Computed values

NbAu3 (P4/mmm) was studied in HISS, where its calculated band-gap energy equals 0.00 eV.
4Hb-TaS2 (P63/mmc) (-2.25% biaxial strain in the (11-20) plane) was studied in LDA, where its calculated band-gap energy equals 0.00 eV.
Within HSE06+D3(BJ), MgBiSbF12 (P1) (+3% biaxial strain in the (001) plane) is found to have a calculated band-gap energy of 5.26 eV.
Ba2MgPd (R3m) was studied in PBEsol, where its calculated band-gap energy equals 0.00 eV.
Within evGW0@PBEsol, chalcopyrite ZnSiN2 (at 10 GPa) is found to have a calculated band-gap energy of 4.81 eV.
Within M06-SX, W3Cr (Pm-3n) is found to have a calculated band-gap energy of 0.00 eV.
In the lab, PdTe (P63/mmc) shows a band gap of 0 eV (a metal, no gap). kotulskite (PdTe) was studied in sX-LDA, where its calculated band-gap energy equals 0.00 eV.
FePtAgNi5 (P4/mmm) was studied in PBEsol, where its calculated band-gap energy equals 0.00 eV.
MgTlBiCl6 (P312) (-1.2% biaxial strain in the (11-20) plane) was studied in PBEsol, where its calculated band-gap energy equals 3.46 eV.
Within HSE06, SrTiNb2O8 (C2/m) (on the lattice of SrGeNb2O8) is found to have a calculated band-gap energy of 4.46 eV.
BaMgO2 (Pmma) was studied in B1WC, where its calculated band-gap energy equals 0.78 eV.
Within HISS, CaMgAu2 (P4/mmm) is found to have a calculated band-gap energy of 0.00 eV.
ZrTiSe4 (P2/m) (-3% uniaxial strain along [010], other dimensions held) was studied in HSE06+D3(BJ), where its calculated band-gap energy equals 0.00 eV.
Measurements on Au0.5Pt0.5 (alloy) find a band gap of 0 eV (metallic, no gap). PtAu (R-3m) was studied in HSE03, where its calculated band-gap energy equals 0.00 eV.
Within DD-r2SCANH, HfSnO4 (C2/c) (+0.75% biaxial strain in the (100) plane) is found to have a calculated band-gap energy of 5.73 eV.
Within DSH, InAlPAs (P3m1) (-4.5% uniaxial strain along [1-100], other dimensions held) is found to have a calculated band-gap energy of 1.89 eV.
Al4P3As (Amm2) (-1.5% biaxial strain in the (010) plane) was studied in LDA, where its calculated band-gap energy equals 1.11 eV.
La2Y2O4TeSe (Amm2) (+2% biaxial strain in the (001) plane, other dimensions held) was studied in LC-ωPBE, where its calculated band-gap energy equals 7.22 eV.
Within TASK, Ca4Si2Se7S (Pm) (+1.6% biaxial strain in the (100) plane) is found to have a calculated band-gap energy of 3.70 eV.
Within PBEsol, SnPb3C2Ge2 (Pmm2) (-0.8% biaxial strain in the (001) plane) is found to have a calculated band-gap energy of 0.00 eV.
Within HSE06+D3(BJ), Mg2Al2Se3Te2 (P-3m1) is found to have a calculated band-gap energy of 2.51 eV.
In experiments on unstrained AgAlSe2 (I-42d), the band gap is 2.55 eV. Within PBEsol+D3(BJ), AgAlSe2 (P3m1) (-0.5% biaxial strain in the (0001) plane) is found to have a calculated band-gap energy of 0.77 eV.
Within HSE06, Co4NiPtGa6 (I4/mmm) is found to have a calculated band-gap energy of 0.00 eV.
Measurements on unstrained AlAs (phase not stated) find a band gap of 2.2 eV (at 0 or 4 K). Within r2SCAN, WZ AlAs (-1.2% uniaxial strain along [0001]) is found to have a calculated band-gap energy of 2.08 eV.
Within PBEsol, Cs2GaCl5 (I4mm) is found to have a calculated band-gap energy of 3.50 eV.
Within B1WC, BaBi2O4 (C2/m) (at 6 GPa) is found to have a calculated band-gap energy of 3.51 eV.
ZrSi2Ge (I4/mmm) was studied in MS-PBEl, where its calculated band-gap energy equals 0.00 eV.
InSb3STeSe4 (Cm) was studied in HSE06+D3(BJ), where its calculated band-gap energy equals 0.78 eV.
Within PBEsol0, Mg2GaBiO6 (R3) (-3% biaxial strain in the (10-10) plane) is found to have a calculated band-gap energy of 3.88 eV.
Within AM05, K3MgCoBiO6 (C2) is found to have a calculated band-gap energy of 0.00 eV.
Within HSE06, RhPtGe (F-43m) is found to have a calculated band-gap energy of 0.00 eV.
Within HSE06, BaAg2Te2 (P-3m1) is found to have a calculated band-gap energy of 1.76 eV.